DFT results

| formula | symmetry | system | experiment | functional | remark | result |
|---|---|---|---|---|---|---|
| Hf2TaC2N | I4mm | - | - | DFT-HSE06 | doubtful: it includes the strain energy of another functional's geometry | heat of formation -1.22 eV per atom |
| HfS | P6_3/mmc | - | - | DFT-r2SCAN | - | average volume per atom 17.0 Å3/atom |
| Cs2AuCuSe2 | C2/m | - | - | DFT (LDA) | - | average volume per atom 34.8 Å3/atom |
| SiGe4C | P3m1 | +0.75% uniaxial strain along [1-100] | - | DFT-HSE06 | without LO-TO splitting | ω_max(Γ) 660 cm-1 |
| CaCuO2 | P4/mmm | - | CaCuO2 (infinite-layer, P4/mmm): highest zone-centre phonon 573 cm⁻¹ (film, 300 K, infrared reflectivity) | DFT-PBEsol | without LO-TO splitting | ω_max(Γ) 603 cm-1 |
| ScAuO2 | R-3m | - | - | SCAN+rVV10 | - | calculated minimum direct energy gap 1.990 eV |
| FKRb2Te | P4/mmm | - | - | SevenNet-l3i5 (machine-learned potential) | without LO-TO splitting | ω_max(Γ) 166 cm-1 |
| ordered Zr0.75Ti0.25Se0.5Te1.5 | P2/m | +2% biaxial strain in the (001) plane | - | r²SCAN+D3(BJ) | - | average volume per atom 29.8 Å3/atom |
| TiIr2 | Cmmm | - | - | DFT-HSE06 | - | heat of formation -0.93 eV per atom |
| fcc Cu | - | -1% uniaxial strain along [001] | unstrained Cu (Fm-3m): volume 11.60 Å³/atom (diffraction) | MEAM (force field) | - | average volume per atom 11.8 Å3/atom |
| AsGa | Cmc2_1 | - | AsGa (F-43m): volume 22.59 Å³/atom (diffraction) | PET-OMAD-S (machine-learned potential) | - | average volume per atom 22.7 Å3/atom |
| AuCuF6 | R-3 | +4.5% shear strain between [0001] and [11-20] | - | DFT (LDA) | doubtful: it relaxed to a cell whose proportions differ from the given one's by over 8%; without LO-TO splitting | ω_max(Γ) 554 cm-1 |